First-principles data

DFT-r2SCAN predicts that Nb$_{2}$CS MAX phase [P6$_{3}$/mmc] has a formation energy per atom of -0.94 eV per atom.

r2SCAN+rVV10 predicts that CsPOS$_{2}$ [Pnna] has a magnetic moment per atom of 0.00 μ_B/atom.

DFT-r2SCAN gives CaCu$_{2}$S$_{2}$ [P$\bar{3}$m1] a shear modulus μ of 38 GPa and an E of 98 GPa.

DFT-r2SCAN predicts that the (011) surface of MgCoNi [Amm2] has a specific surface energy of 1.61 J/m².

r2SCAN+rVV10 gives YAlTe$_{3}$ [Cmc2$_{1}$] a formation energy per atom of -1.08 eV per atom.

DFT-r2SCAN predicts that a (111)-oriented LiPrSb surface [Pnma] has a specific surface energy of 0.84 J/m².

DFT-HSE06 gives Zn3P2S8 [P-4n2] a calculated band-gap energy of 3.56 eV. In experiments on it, the band gap is 3.12 eV (optical).

r2SCAN+rVV10 gives K2HgGeTe4 [I-42m] a calculated band-gap energy of 0.47 eV.

r2SCAN+rVV10 predicts that EuHfF$_{7}$ [P2$_{1}$/m] (remark: the magnetic order is undecided) has a magnetic moment per atom of 0.67 μ_B/atom.

AFQMC on cohesion (with the RPA's size correction) gives CuGeON [Pmc21] an E$_{coh}$ (AFQMC) of 4.459 eV per atom and a fraction of the cohesive energy due to electron correlation of 50 %.

DFT-PBEsol gives a (0001)-oriented GdZnGaGe$_{2}$ surface [P3m1] a specific surface energy of 0.76 J/m².

DFT-r2SCAN predicts that a (111)-oriented Sr$_{4}$Nb$_{5}$O$_{15}$ surface [C2/m] has a specific surface energy of 1.16 J/m².